{"compound": "K2AgF4 (potassium silver fluoride)", "space_group": "No. 139", "system": "+0.75% biaxial strain parallel to (110)", "method": "vdW-DF-C09", "atomic volume [Å^3/atom]": 17.3, "observed": "unstrained K2AgF4 (Cmce): volume = 17.95 Å³/atom (200 K, diffraction)"}
{"compound": "GeSi2O6", "space_group": "No. 21", "system": "-0.8% uniaxial strain parallel to [100]", "method": "DFT-PBE", "theoretical lowest direct bandgap [eV]": 4.518}
{"compound": "Pb2SnNb3O9 (lead tin niobium oxide)", "space_group": "No. 164", "system": "-1% uniaxial strain parallel to [11-20]", "method": "PET-OMAD-S (machine-learned potential)", "atomic volume [Å^3/atom]": 13.2}
{"compound": "3R-CuInO2", "system": "-1.6% biaxial strain parallel to (11-20)", "method": "SevenNet-l3i5 (machine-learned potential)", "lowest q = 0 optical phonon frequency ν_opt (minus sign if imaginary) [1/cm]": 120.0}